## Cd3SnSe4 [I-42m]
DD-RSH-CAM results
calculated band gap: 1.80 eV

## RhP [Pnma], on the lattice of CoP
HSE06 results
calculated band gap: 0.00 eV
observed: unstrained RhP (phase not stated): band gap 0 eV (a metal, no gap)

## Na3PTe4 [I-43m]
HSE06 results
calculated band gap: 0.47 eV

## CaMgTl2Br3Cl3 [P1]
HSE06 results
remark: doubtful: the cells may differ in a second way, such as a distortion that only some of them made, so their differences needn't come from the stated change
calculated band gap: 4.53 eV

## Mo3ZrCN3 [P3m1]
HSE06 results
calculated band gap: 0.00 eV

## C3FN [P21/m]
HSE06+D3 results
calculated band gap: 6.00 eV

## BaPdGe3 [I4mm], -3% uniaxial strain along [110]
HISS results
calculated band gap: 0.00 eV

## GaAl3N4 [P-43m], +0.75% biaxial strain in the (001) plane
RS-DDH results
calculated band gap: 4.93 eV
observed: Al0.75Ga0.25N (alloy, wurtzite, P63mc): band gap 5.25 eV (film, 300 K, deep-UV photoluminescence)

## Au2SrSi2 [I4/mmm], in the LaAu2Si2 lattice
r2SCAN+SOC results
calculated band gap: 0.00 eV

## AlGa2NP2 [I-4m2]
SCAN0 results
calculated band gap: 2.41 eV

## InAlN2 [P3m1], +0.8% uniaxial strain along [1-100]
HSE06 results
calculated band gap: 2.07 eV
observed: Al0.5In0.5N (alloy, wurtzite, P63mc): optical gap 2.56 eV (film, sputtered on sapphire, degenerate n-type 10^20-10^21 cm-3, Burstein-Moss shifted)

## PtMgSrGe2 [I-4m2], +1.5% (001) biaxial strain
WC results
calculated band gap: 0.00 eV